Computed values

trigonal Nb4TaZrN6 (P3m1), at 15 GPa by DFT-PBE -> density of states within about 0.4 eV of the Fermi energy 0.423 states/eV per atom
hexagonal W2NbCN2 (P-6m2), -2.4% biaxial strain in the (0001) plane by DFT-PBEsol -> lattice constant a 2.829 Å, unit-cell edge length c 8.615 Å, mass density 13.93 g/cm3, mean nearest-neighbour distance 2.165 Å, distance from tungsten to the closest atom in its first coordination shell 2.155 Å, maximum distance from W to its first-shell neighbors 2.161 Å
alpha-silicon nitride, +2.4% biaxial strain in the (10-10) plane by GFN1-xTB (tight binding) -> V/N 11.8 Å^3/atom [measured: unstrained Si3N4 (P31c): volume 10.49 Å³/atom (diffraction)]
rhombohedral NiRh (R-3m) by DFT-PBE -> density of states within about 0.2 eV of the Fermi energy 1.708 states/eV per atom, average electron speed at the Fermi level 3.212 10⁵ m/s, spin polarization P close to the Fermi level -20.87 %, largest on-site spin moment 0.714 Bohr magnetons
cubic magnesium oxide (F-43m) by DFT-r2SCAN (remark: without LO-TO splitting) -> highest Γ-point phonon frequency 516 cm⁻¹ [measured: MgO (rocksalt, Fm-3m): highest zone-centre phonon 396.5 cm⁻¹ (single crystal, 295 K, infrared reflectance)]
BiSbSe2Te, free-standing 2D crystal by DFT-PBE -> hole effective mass mh* harmonically averaged over directions 0.627 m_e
MgZnHf2O6 (R3) by HSE06@PBE -> calculated band-gap energy 6.08 eV
orthorhombic NiPtFeCr (Pmm2) by DFT-PBEsol -> density of states within about 0.4 eV of the Fermi energy 0.959 states/eV per atom, largest on-site spin moment 2.453 Bohr magnetons
monoclinic ordered PbS0.25Se0.5Te0.25 (C2/m), -1% uniaxial strain along [010] by LDA (VWN) (remark: doubtful: the gap is so narrow that the bands may be inverted) -> hole effective mass mh* harmonically averaged over directions 0.106 m_e
monoclinic Ga3P2As (Cm) by MACE-MPA-0 (machine-learned potential) -> E_f -0.40 eV atom⁻¹
tetragonal ordered BaZr0.5Ti0.5O3 (P4/mmm), +1.5% uniaxial strain along [110] by MACE-MPA-0 (machine-learned potential) -> energy difference ΔE with respect to the unstrained lattice 2.279 meV/atom, uniaxial stress (tension positive) 3.398 GPa
Pd3AgCuIn (P3m1) by DFT (LDA) -> V/N 14.7 Å^3/atom